Q: What does r²SCAN give for AlGa3Ge4O14 in P1?
A: The volume is 11.9 Å³/atom.

Q: What does GGA-PBEsol give for Cs2AgBi in Cmcm?
A: The volume is 42.1 Å³/atom.

Q: What does r²SCAN give for Pb2CdTe3 in Immm?
A: The volume is 32.6 Å³/atom.

Task: estimate the r2SCAN+D3(BJ)-ATM+SOC result for TaW4Mo in P-3m1.
Answer: volume 16.0 Å³/atom

Task: estimate the GGA-PBEsol result for MnFe4 in P-1.
Answer: volume 10.8 Å³/atom

Task: estimate the MACE-MPA-0 (machine-learned potential) result for LaY2Ni2Au2 in P-1.
Answer: volume 22.4 Å³/atom

Task: estimate the PET-OMAD-S (machine-learned potential) result for Mg2Cd4SeS4Te in Cm.
Answer: volume 26.1 Å³/atom

Q: What does GGA-PBEsol give for FePdSb4 in P21/c?
A: The volume is 21.2 Å³/atom.

As measured, Sr2RuO4 (I4/mmm) has a volume of 13.56 Å³/atom (diffraction).
Q: What does SevenNet-0 (machine-learned potential) give for K2NiF4-type Sr2RuO4?
A: The volume is 14.1 Å³/atom.

Q: What does HSE give for VZn3Ga3 in R-3m?
A: The volume is 15.9 Å³/atom.

Q: What does PET-MAD-S 1.6 (machine-learned potential) give for Mg3TaTi2Os6 in Cmmm?
A: The volume is 15.1 Å³/atom.

Q: What does SevenNet-0+D3(BJ) (machine-learned potential) give for Ba3SrN2FBr in Pm?
A: The volume is 24.9 Å³/atom.